DFT results

crystal  symmetry  system  experimental value  theory  remark  result
PbFe2ZrO6  R3  -  -  PBE  -  lattice constant a 5.456 Å; lattice constant c 14.30 Å
Zr4CoAu  I422  neutral cobalt on the gold site, 24-atom supercell  -  PBE  -  mean outward shift of the defect site's first shell of neighbours -0.106 Å; largest shift of a host atom 0.138 Å
HfTiBN  R3m  neutral titanium vacancy, relative to the pure elements, supercell of 28 atoms  -  PBEsol  -  defect formation energy 4.7 eV
K2Se3  Cc  neutral Se vacancy (5-fold site), 30-atom cell, K-rich  -  r2SCAN  -  defect formation energy -0.7 eV
SnPtS2Se2  P3m1  Sb substituting for S (site 2 of 2), 1 in 8  -  PBE+D3(BJ)  -  substitution energy 1.6 eV
Ca4Hf3SnO12  P-1  -  -  SevenNet-l3i5+D3(BJ) (machine-learned potential)  -  shear modulus (Hill average) 87.95 GPa; Young's modulus (Hill average) 223.1 GPa; highest zone-centre vibration of the computed cell 773.7 cm⁻¹; energy of mixing from CaSnO3 and CaHfO3 in the Pnma structure -4.232 meV/atom; Poisson's ratio (Hill average) 0.268; longitudinal speed of sound in a polycrystal 6.484 km/s
MgSnP2  I-42d  neutral Mg-on-Sn antisite, 32-atom cell  -  r2SCAN  -  calculated widest gap near the Fermi level 1.659 eV; calculated gap between filled and empty levels 0.000 eV
InGaSSe  R3m  -  -  PBE0@PBE  -  calculated band gap 2.2 eV
NiSi  Pmmn  -  NiSi (Pnma): volume = 12.09 Å³/atom (diffraction)  PET-OMat-S (machine-learned potential)  -  volume 12 Å³ per atom
SrSe  Fm-3m  -  optical gap = 3.73 eV (NaCl type, 300 K, absorption edge)  PBEsol  -  calculated widest gap near the Fermi level 1.989 eV; calculated gap between filled and empty levels 1.989 eV
Ta2TiC3 (1 0 0) surface  C2/m  19.8 Å thin film  -  PBEsol  -  surface energy 1.9 J/m²
Mg5Pb  P-62m  Zn substituting for Mg (next to 10 Mg and 2 Pb), 1 in 30  -  PBEsol  -  lattice constant a 5.587 Å; lattice constant c 5.163 Å; mean distance from the doped site to its 12 nearest neighbours 3.168 Å; change in volume per atom -1.050 %
MgO (0 0 1) surface  -  6.2 Å thin film  MgO (Fm-3m): ionisation energy = 9.1 eV (UPS)  PBEsol  -  ionization potential 5.2 eV
3R-MoSSe  R3m  sheet, 2 layers  -  r2SCAN+rVV10  doubtful  ionization potential 4.7 eV
HfZr3NbN5  Imm2  -  -  MACE-MPA-0 (machine-learned potential)  -  energy of formation -1.6 eV per atom
4H-SiC (10-10) surface  -  hydrogen-terminated film, 5.3 Å thick  -  LDA  -  electron affinity 2.2 eV